Simulation summary

Calculations on cubic InP in Pa-3 (on the lattice of InAs) with HSEsol yield a calculated energy gap of 0.00 eV. Experimentally, unstrained InP (sphalerite, F-43m) has a band gap of 1.35 eV (at Γ). Calculations on rhombohedral CrCuS2 in R3m (+3% biaxial strain in the (0001) plane, other dimensions held) with HSE06 hybrid DFT yield a calculated energy gap of 1.10 eV. When CrCuS2 (R3m) is measured, the band gap is 0.83 eV (nanostructure, UV-vis-NIR absorption). Calculations on Cu2CdSnTe2S2 in Fmm2 with HSE06+D3(BJ)-ATM yield a calculated energy gap of 0.51 eV. With rev-vdW-DF2, we obtain for tetragonal SbFeO3 in P4mm a calculated energy gap of 0.48 eV.